According to r2SCAN, hexagonal nickel silicide (Ni$_2$Si$_3$) (P6$_3$/mmc) has a basal-plane resistivity due to electron-phonon scattering at 300 K of 8.240 μΩ·cm, a phonon contribution to the c-axis resistivity at 300 K of 16.62 μΩ·cm, a λ$_{ep}$ of 0.392 and a mean free path of electrons at 300 K of 11.21 nm. At the LDA level, orthorhombic AsB$_4$PSb$_2$ (Pmm2) shows a formation energy of 0.2 eV per atom. At the r2SCAN level, Ga2AlIn4P7 (Imm2) shows a formation energy of -0.5 eV per atom. At the SevenNet-0 (machine-learned potential) level, cubic FLi$_3$O$_4$Se (P$\bar{4}$3m) shows a cell volume per atom of 12 Å³/atom. At the SevenNet-0 (machine-learned potential) level, tetragonal lead mercury selenide (Pb$_6$HgSe$_7$) (I4/mmm) shows a stiffness matrix element C44 of 11.74 GPa and a Hill-averaged Poisson ratio of 0.290. According to MS1, trigonal ClF$_2$Li$_3$ (P$\bar{3}$m1) has a computed VBM–CBM gap of 5.5 eV. At the HISS level, cubic cadmium germanide (Cd$_2$Ge) (Fm$\bar{3}$m) shows an electronic DOS in a window of about ±0.2 eV centered on the Fermi energy of 0.159 states/eV per atom, an average electron speed at the Fermi level of 9.594 10⁵ m/s, a Voigt–Reuss–Hill shear modulus of 21.23 GPa, a VRH-averaged elastic modulus E of 56.61 GPa, a stiffness matrix element C11 of 80.94 GPa and a stiffness matrix element C12 of 44.43 GPa. At the optB86b-vdW level, monoclinic Al$_5$As$_3$In$_2$N$_4$ (Cm) shows an electronic DOS in a window of about ±0.4 eV centered on the Fermi energy of 0.104 states/eV per atom. According to TM, hexagonal vanadium palladium silicide (VPdSi) (P6$_3$/mmc) has an electronic DOS in a window of about ±0.2 eV centered on the Fermi energy of 0.969 states/eV per atom, a spin polarisation of the electronic states near the Fermi level of 30.04 % and a largest atomic spin magnetic moment of 0.407 μB. According to HSE06, KZn2BO3Cl2 (R32) (+1.5% biaxial strain in the (0001) plane) has a cell volume per atom of 21 Å³/atom. According to LDA (VWN), tetragonal Ge$_2$Hf$_2$SSe (P4mm) has a computed VBM–CBM gap of 0.0 eV. According to r2SCAN, triclinic Bi$_3$InO$_{12}$Sb$_4$ (P1) (remark: doubtful: two programs disagree under PBEsol) has a lattice parameter a of 5.085 angstrom. At the GFN1-xTB (tight binding) level, trigonal indium gallium aluminum phosphide (In$_2$GaAlP$_4$) (P3m1) (at p = 8 GPa) shows a cell volume per atom of 22 Å³/atom. At the LDA level, tetragonal zirconium tantalum carbide (ZrTaC$_2$) (P4mm) (fixed TiTaC$_2$ cell) shows an electronic DOS in a window of about ±0.4 eV centered on the Fermi energy of 0.260 states/eV per atom. According to DD-RSH-CAM, monoclinic F$_6$SrTe (C2/m) has a computed VBM–CBM gap of 8.8 eV. At the HSE12s level, BaGaAs (P3m1) shows a computed VBM–CBM gap of 0.5 eV. According to PET-OMAD-S (machine-learned potential), monoclinic Al$_3$AsPSb (Cm) (remark: without LO-TO splitting) has a top zone-centre optical mode of 410 cm-1. According to optB88-vdW, cubic beryllium zinc selenide (Be$_3$ZnSe$_4$) (P$\bar{4}$3m) (at p = 7.5 GPa) has a cell volume per atom of 17 Å³/atom. At the HSE12 level, rhombohedral O$_6$Sb$_2$SnSr (R3) (uniaxially strained by +1.5% along [0001]) shows a computed direct band gap of 4.633 eV. At the PET-OMAD-S (machine-learned potential) level, MAX-phase GaNTi$_2$ shows a cell volume per atom of 13 Å³/atom. According to PBEsol, tetragonal yttrium zirconium phosphide (Y$_2$ZrP$_3$) (I4/mmm) has a lowest zone-center optical phonon frequency (negative if imaginary) of 103.7 cm-1. According to PBEsol, tetragonal CuAuSn intermetallic (I4mm) (remark: without LO-TO splitting) has a top zone-centre optical mode of 183 cm-1. According to HSE06, tetragonal iridium(IV) oxide (P4$_2$/mnm) (applied [100]–[001] shear of +3.38%) (remark: without LO-TO splitting) has a top zone-centre optical mode of 770 cm-1. When unstrained IrO2 (rutile, P42/mnm) is measured, the highest zone-centre phonon is 752 cm⁻¹ (Raman scattering). At the PBEsol level, tetragonal ordered Ba$_{0.5}$Sr$_{1.5}$Zn (P4mm) (uniaxially strained by -1% along [001]) shows an electronic DOS in a window of about ±0.2 eV centered on the Fermi energy of 0.828 states/eV per atom, an E$_{strain}$ of 0.337 meV/atom and a uniaxial normal stress (compression negative) of -0.315 GPa. According to HSE06, tetragonal lutetium scandium indium oxide (Lu$_2$ScInO) (P4/mmm) has an electronic DOS in a window of about ±0.2 eV centered on the Fermi energy of 0.625 states/eV per atom. According to PBEsol, monoclinic GeO$_7$Sc$_2$Sn (Cm) (remark: without LO-TO splitting) has a top zone-centre optical mode of 933 cm-1. According to LDA, monoclinic sodium scandium bismuth sulfide (Na$_2$ScBiS$_4$) (P2/m) has a cell volume per atom of 21 Å³/atom. At the r2SCAN level, hexagonal rubidium yttrium indium sulfide (RbY$_2$InS$_4$) (P$\bar{6}$m2) (under biaxial strain of +2% in the (11$\bar{2}$0) plane, other dimensions fixed) shows a mean nearest-neighbor separation of 2.912 angstrom, a shortest Y nearest-neighbour distance of 2.774 angstrom and a longest Y–X distance (X = first-shell neighbor) of 2.795 angstrom. At the PET-OMAD-S (machine-learned potential) level, monoclinic ordered Cs$_{0.25}$Rb$_{0.75}$Te (Pm) shows an isotropic aggregate V$_S$ of 1.357 km/s and a Debye temperature from elastic constants of 132.1 K. According to AM05, TaV2C2 (R-3m) has a cell volume per atom of 11 Å³/atom. According to rSCAN, tetragonal sodium magnesium phosphide (NaMgP) (P4/nmm) has a computed direct band gap of 2.274 eV. According to BLYP, FeIr4 (R-3m) has a net magnetization of 0.5 μB/atom.